We ran PBEsol on LaPd (Cmcm, no. 63) (remark: not checked against measurements) and found that its electron-phonon coupling constant λ is 0.405, its transport electron-phonon coupling constant λ_tr (along a) is 0.406, its transport electron-phonon coupling constant λ_tr (along b) is 0.393, its transport electron-phonon coupling constant λ_tr (along c) is 0.393 and its logarithmic average phonon energy ω_log is 8.28 meV. We ran r²SCAN on half-Heusler MgNiBi (F-43m) (remark: not checked against measurements) and found that its electron-phonon coupling constant λ is 0.290, its transport electron-phonon coupling constant λ_tr is 0.283 and its logarithmic average phonon energy ω_log is 14.1 meV. We ran PBEsol on AgAuZn2 (Fm-3m) (remark: not checked against measurements) and found that its electron-phonon coupling constant λ is 0.425, its transport electron-phonon coupling constant λ_tr is 0.473 and its logarithmic average phonon energy ω_log is 7.80 meV. When MgIn3 (Pm-3m, no. 221) is calculated with RPBE (remark: not checked against measurements), the electron-phonon coupling constant λ is 0.634, the transport electron-phonon coupling constant λ_tr is 0.550 and the logarithmic average phonon energy ω_log is 7.00 meV. We ran r²SCAN with spin–orbit coupling on Mg2Rh (I4/mmm, no. 139) (remark: not checked against measurements) and found that its electron-phonon coupling constant λ is 0.166, its transport electron-phonon coupling constant λ_tr (along a) is 0.163, its transport electron-phonon coupling constant λ_tr (along c) is 0.181 and its logarithmic average phonon energy ω_log is 16.5 meV. When LuNi2Si2 (I4/mmm, no. 139) is calculated with r²SCAN (remark: not checked against measurements), the electron-phonon coupling constant λ is 0.410, the transport electron-phonon coupling constant λ_tr (along a) is 0.460, the transport electron-phonon coupling constant λ_tr (along c) is 0.457 and the logarithmic average phonon energy ω_log is 20.2 meV. When D022 Al3V (TiAl3 prototype, Pearson symbol tI8) is calculated with r²SCAN (remark: not checked against measurements), the electron-phonon coupling constant λ is 0.0865, the transport electron-phonon coupling constant λ_tr (along a) is 0.0859, the transport electron-phonon coupling constant λ_tr (along c) is 0.0966 and the logarithmic average phonon energy ω_log is 35.8 meV. When ScGe2 (Cmcm, no. 63) is calculated with r²SCAN (remark: not checked against measurements), the electron-phonon coupling constant λ is 0.498, the transport electron-phonon coupling constant λ_tr (along a) is 0.545, the transport electron-phonon coupling constant λ_tr (along b) is 0.516, the transport electron-phonon coupling constant λ_tr (along c) is 0.524 and the logarithmic average phonon energy ω_log is 16.7 meV. When LaPt (Cmcm, no. 63) is calculated with RPBE (remark: not checked against measurements), the electron-phonon coupling constant λ is 0.377, the transport electron-phonon coupling constant λ_tr (along a) is 0.366, the transport electron-phonon coupling constant λ_tr (along b) is 0.360, the transport electron-phonon coupling constant λ_tr (along c) is 0.353 and the logarithmic average phonon energy ω_log is 8.08 meV. We ran RPBE on ScRuSi (Pnma, no. 62) (remark: not checked against measurements) and found that its electron-phonon coupling constant λ is 0.632, its transport electron-phonon coupling constant λ_tr (along a) is 0.639, its transport electron-phonon coupling constant λ_tr (along b) is 0.657, its transport electron-phonon coupling constant λ_tr (along c) is 0.659 and its logarithmic average phonon energy ω_log is 17.9 meV. We ran RPBE on YPd2Si2 (I4/mmm, no. 139) (remark: not checked against measurements) and found that its electron-phonon coupling constant λ is 0.377, its transport electron-phonon coupling constant λ_tr (along a) is 0.428, its transport electron-phonon coupling constant λ_tr (along c) is 0.376 and its logarithmic average phonon energy ω_log is 15.9 meV. When Li2PdGa (F-43m, no. 216) is calculated with RPBE (remark: not checked against measurements), the electron-phonon coupling constant λ is 0.432, the transport electron-phonon coupling constant λ_tr is 0.442 and the logarithmic average phonon energy ω_log is 13.1 meV. We ran r²SCAN on fluorite-type AuGa2 (remark: not checked against measurements) and found that its electron-phonon coupling constant λ is 0.577, its transport electron-phonon coupling constant λ_tr is 0.531 and its logarithmic average phonon energy ω_log is 8.74 meV. When AuGa2 (Fm-3m) is measured, the electron–phonon coupling constant is 0.442 (fluorite, single crystal, by McMillan's formula, from measured Tc, assuming mu* = 0.1). When YCu2Si2 (I4/mmm, no. 139) is calculated with RPBE (remark: not checked against measurements), the electron-phonon coupling constant λ is 0.223, the transport electron-phonon coupling constant λ_tr (along a) is 0.231, the transport electron-phonon coupling constant λ_tr (along c) is 0.228 and the logarithmic average phonon energy ω_log is 21.2 meV. When SrAg2Si2 (I4/mmm, no. 139) is calculated with RPBE (remark: not checked against measurements), the electron-phonon coupling constant λ is 0.266, the transport electron-phonon coupling constant λ_tr (along a) is 0.275, the transport electron-phonon coupling constant λ_tr (along c) is 0.253 and the logarithmic average phonon energy ω_log is 17.3 meV. We ran PBEsol on rock-salt TaC (Fm-3m) (remark: not checked against measurements; the phonons aren't converged) and found that its electron-phonon coupling constant λ is 0.784, its transport electron-phonon coupling constant λ_tr is 1.05 and its logarithmic average phonon energy ω_log is 22.1 meV. Experiment gives it an electron–phonon coupling constant of 0.65 (rock salt, powder, by McMillan's formula, specific heat and Tc with McMillan formula).